First-principles data

Task: estimate the LDA result for MnPS$_3$ (#12) ([010], [100] shear strain component = +5.4%).
Answer: largest spin moment on one atom 3.984 μB
Experiment gives unstrained MnPS3 (monoclinic layered, antiferromagnetic, C2/m) an ordered moment of 4.43 μB (for Mn, neutron powder diffraction).

Q: What does r²SCAN give for WTi3O8 (C2/m) (+2% biaxial strain in the (001) plane)?
A: The largest spin moment on one atom is 1.002 μB, the energy relative to the unstrained cell is 7.151 meV/atom and the mean in-plane stress, positive in tension is 5.806 GPa.

Q: What does GGA-PBEsol give for LiMnRhO4 (Imma) (-2% uniaxial strain along [100])?
A: The largest spin moment on one atom is 2.429 μB, the energy relative to the unstrained cell is 2.593 meV/atom and the uniaxial stress, positive in tension is -4.070 GPa.

Task: estimate the HSE result for MoVO$_5$ (#85) (biaxially strained by +2.4% in the (001) plane).
Answer: largest spin moment on one atom 1.006 μB
In the lab, unstrained MoVO5 (P4/n) shows an ordered moment of 0.41 μB (for V, 2 K, neutron powder diffraction).

Task: estimate the PBE+U result for an isolated sheet of CoCr$_3$S$_4$Br$_4$.
Answer: largest spin moment on one atom 3.103 μB

Task: estimate the GGA-PBE result for Mn$_3$Sc$_3$Ge$_2$Si (#189).
Answer: largest spin moment on one atom 2.280 μB

Task: estimate the GGA-PBE result for RuZrCaPbO$_6$ (#216) (remark: doubtful).
Answer: largest spin moment on one atom 1.079 μB

Q: What does GGA-PBE give for Co$_{20}$V$_2$TiSi$_6$ (#225)?
A: The largest spin moment on one atom is 1.070 μB.

Q: What does LDA+U give for CuIn2GeO6 (P-6m2)?
A: The largest spin moment on one atom is 0.746 μB.

Task: estimate the PBE+U result for Mn$_3$Na$_2$AsO$_8$ (#166).
Answer: largest spin moment on one atom 3.920 μB

Task: estimate the GGA-PBE result for MgFe6In6 (P6/mmm).
Answer: largest spin moment on one atom 2.280 μB

Q: What does vdW-DF-cx+U give for CrBr$_2$ (#2)?
A: The largest spin moment on one atom is 3.750 μB.